We ran SevenNet-0 (machine-learned potential) on Si₄C₃ in R-3m and found that its volume is 11.7 Å³/atom.

When NbSi₄C₃Ge₂ in P3m1 (9 GPa) is calculated with SevenNet-l3i5 (machine-learned potential), the volume is 13.2 Å³/atom.

When SiO2 (P1) is measured, the volume is 14.74 Å³/atom (diffraction). When SiO₂ in P1 is calculated with PET-MAD-S 1.6 (machine-learned potential), the volume is 17.0 Å³/atom.

Measurements on ZrN (Fm-3m) find a volume of 11.99 Å³/atom (diffraction). When rock-salt ZrN is calculated with rSCAN, the volume is 12.0 Å³/atom.